Formula	Space group	System	Theory	Remark	Result	experiment
orthorhombic CuLa2	Pnnm	-	r2SCAN+SOC	-	enthalpy of formation 0.09 eV atom⁻¹	-
tetragonal Lu3Si2N3O4	I-4m2	-	PBEsol	-	second-order elastic constant C33 292.5 GPa; second-order elastic constant C44 152.7 GPa; polycrystalline Poisson's ratio ν (Hill average) 0.274; longitudinal acoustic velocity (polycrystalline average) 6.500 km s⁻¹; transverse sound velocity vt of the polycrystalline aggregate 3.629 km s⁻¹; Debye temperature from elastic constants 557.3 K	-
hexagonal CrSi2	-	-	BLYP	-	lowest optical-branch frequency at the BZ center (negative for an imaginary mode) 201.3 cm⁻¹	-
rhombohedral Ga2CaP2O7	R32	-	OFR2	-	enthalpy of formation -2.03 eV atom⁻¹	-
Si-I	-	-	HISS	-	average volume per atom 19.9 Å^3/atom	volume 20.02 Å³/atom (diffraction)
trigonal CrAu2O2	P-3m1	biaxially strained by +1% in the (0001) plane, cell otherwise fixed	MS-PBEl	doubtful	average DOS within approximately ±0.2 eV of the Fermi level 0.362 states/eV per atom	-
triclinic HgAg2GeS2TeSe	P1	-	r2SCAN	without LO-TO splitting	ω_max(Γ) 361 cm⁻¹	-
rhombohedral Ga3In2N5	R3m	-	PBEsol	doubtful: the gap is so narrow that the bands may be inverted	hole conductivity effective mass (directional harmonic mean) 0.153 m0	-
orthorhombic InAl2Y6Mg3	Immm	-	HSEsol	-	theoretical band gap 0.00 eV	-
Ga2Se2S	Cm	-	HSE06+D3(BJ)	-	theoretical band gap 1.90 eV	-
hexagonal Hf2SiC	P6_3/mmc	in the unit cell of Hf2SiN	MACE-MPA-0 (machine-learned potential)	without LO-TO splitting	ω_max(Γ) 493 cm⁻¹	-
triclinic Ga3SeS2	P-1	-	HSE06+D3(BJ)	-	K0 39 GPa	-
orthorhombic GaRh2Zr	Immm	-	HSE06	-	average volume per atom 15.4 Å^3/atom	-
tetragonal PtCaSiN	P4/nmm	-	LDA	-	average volume per atom 15.4 Å^3/atom	-
trigonal Al2ZnGeO6	P-3m1	-	r2SCAN+D3(BJ)	-	calculated density 4.570 g/cm3; mean NN distance 1.827 angstrom; unit-cell parameter a 2.960 angstrom; lattice parameter c 13.79 angstrom; average nearest-neighbor distance at the 4-coordinate Al site 1.776 angstrom	-
rhombohedral ZnMgSe2	R-3m	-	PBEsol	-	K0 73 GPa	-
Al4PAsSb2	R3m	+1.2% shear strain between [1-100] and [11-20]	PET-MAD-S 1.6 (machine-learned potential)	without LO-TO splitting	ω_max(Γ) 421 cm⁻¹	-
monoclinic Sn2CdPbTe4	P2/m	-	r2SCAN	-	d_min(Te–first shell) 3.110 angstrom; largest Te–ligand distance in the first coordination shell 3.229 angstrom	-
orthorhombic Sc5SbBi4	Immm	-	HSE06	-	average DOS within approximately ±0.2 eV of the Fermi level 0.121 states/eV per atom	-
orthorhombic YTeI	Pmmn	-	r2SCAN+D3(BJ)	-	lowest optical-branch frequency at the BZ center (negative for an imaginary mode) 43.56 cm⁻¹	-
orthorhombic Zn2SiO4	Pbam	-	PBEsol	-	theoretical band gap 2.35 eV	Zn2SiO4 (willemite, R-3): band gap 5.4 eV
orthorhombic CuAuBa2	Amm2	-	PBEsol	without LO-TO splitting	ω_max(Γ) 123 cm⁻¹	-
orthorhombic AlIn2BP4	Amm2	-	GFN1-xTB (tight binding)	without LO-TO splitting	ω_max(Γ) 517 cm⁻¹	-
tetragonal Bi2Mn2Ba	I4/mmm	-	r2SCAN	-	lowest optical-branch frequency at the BZ center (negative for an imaginary mode) 57.44 cm⁻¹	-